Calculated properties

With LAK, we obtain for cubic KNiCl₃ (potassium nickel trichloride) [Pm3̄m] (with the lattice vectors of KHgCl₃) a largest local magnetic moment (spin contribution) of 1.746 μ_B.
Calculations on orthorhombic HfO₈Ti₂V [C222] ((100) biaxial strain, ε = -0.8%) with SCAN yield a largest local magnetic moment (spin contribution) of 0.937 μ_B.
Experiment gives Ba2MnS3 (Pnma) an ordered moment of 3.38 μB (orthorhombic Pnma, single crystal, for Mn, 4 K, single-crystal neutron diffraction). Calculations on orthorhombic Ba₂MnS₃ [Pnma] with HISS (remark: not the ground state) yield a largest local magnetic moment (spin contribution) of 4.287 μ_B.
Calculations on cubic BaVS₃ (barium vanadium sulfide) [Pm3̄m] (at a pressure of 4 GPa) with r2SCAN meta-GGA (remark: doubtful) yield a largest local magnetic moment (spin contribution) of 1.024 μ_B.
Calculations on trigonal CaF₆Mn [P312] with SCAN yield a largest local magnetic moment (spin contribution) of 2.701 μ_B.
Calculations on MgCo3V4O12 [Im-3] with BEEF-vdW yield a largest local magnetic moment (spin contribution) of 1.504 μ_B.
With r2SCAN meta-GGA, we obtain for trigonal Cl₆CsInV [P312] (up-up-down-down spin configuration) a largest local magnetic moment (spin contribution) of 2.464 μ_B.
Calculations on Sr4Cr3O10 [I4/mmm] (+1.6% biaxial strain in the (001) plane) with HSE06 hybrid DFT (remark: not the ground state) yield a largest local magnetic moment (spin contribution) of 2.241 μ_B.
Calculations on orthorhombic MnO₈Sn₂Ta [Immm] with HSE06 hybrid DFT yield a largest local magnetic moment (spin contribution) of 3.524 μ_B.
With rMS-RPBEl, we obtain for CoNbO3 [R-3] (remark: not the ground state) a largest local magnetic moment (spin contribution) of 2.066 μ_B.
With HSE06 hybrid DFT, we obtain for orthorhombic CrCu₂Se₄Si [Pmn2₁] ((100) biaxial strain, ε = +1.2%) a largest local magnetic moment (spin contribution) of 3.697 μ_B.
Calculations on BaSrTiRuO6 [F-43m] (+4.5% uniaxial strain along [111]) with HSE06 hybrid DFT yield a largest local magnetic moment (spin contribution) of 1.485 μ_B.
Experimentally, unstrained MnPt (tetragonal, P4/mmm) has an ordered moment of 4.3 μB (for Mn, 290 K). With DFT (PBEsol), we obtain for CuAu-I-type MnPt ((100) biaxial strain, ε = +1%) a largest local magnetic moment (spin contribution) of 3.543 μ_B, a strain energy per atom of 3.579 meV atom⁻¹ and an average in-plane normal stress (+ tensile, − compressive) of 4.150 GPa.
Calculations on trigonal Mn₃NbZn₈ [P3m1] (at a pressure of 15 GPa) with vdW-DF2 (remark: doubtful: the result may owe much to the strain of another method's geometry) yield a largest local magnetic moment (spin contribution) of 2.929 μ_B.
Calculations on tetragonal CoCs₂H₄ [I4/mmm] with DFT (PBEsol) yield a largest local magnetic moment (spin contribution) of 0.969 μ_B.
With HISS, we obtain for monoclinic HfSSe₇V₃ [Cm] a largest local magnetic moment (spin contribution) of 1.773 μ_B.
Calculations on rhombohedral F₆MoNi [R3̄] with WC yield a largest local magnetic moment (spin contribution) of 1.572 μ_B.
Calculations on orthorhombic CoCu₂I₄ [Fmm2] ((001) biaxial strain, ε = +1.5%) with DFT (PBEsol) yield a largest local magnetic moment (spin contribution) of 2.102 μ_B, a median of the optical transition energies of 1.722 eV, a strain energy per atom of 1.154 meV atom⁻¹ and an average in-plane normal stress (+ tensile, − compressive) of 0.445 GPa.
With LDA+U, we obtain for tetragonal CsK₂MnSe₄ [I4̄2m] a largest local magnetic moment (spin contribution) of 3.378 μ_B.
Calculations on monoclinic NdOSi [C2/m] with HSE06 hybrid DFT (remark: not the ground state) yield a largest local magnetic moment (spin contribution) of 2.815 μ_B.
Calculations on rhombohedral FeLa₂LiO₆ [R3̄] (+1.5% [0001] uniaxial strain, lateral dimensions fixed) with WC (remark: not the ground state) yield a largest local magnetic moment (spin contribution) of 2.296 μ_B.
With PBEsol+SOC, we obtain for cubic Ge₃Pu [Pm3̄m] (remark: not the ground state) a largest local magnetic moment (spin contribution) of 4.062 μ_B and a maximum absolute local orbital moment of 1.937 μ_B.
Calculations on orthorhombic LuOPV [Pmma] (with the lattice vectors of LuVAsO) with HSE06 hybrid DFT yield a largest local magnetic moment (spin contribution) of 2.193 μ_B.
With LDA+U, we obtain for gamma-F₆Na₂U a largest local magnetic moment (spin contribution) of 1.649 μ_B.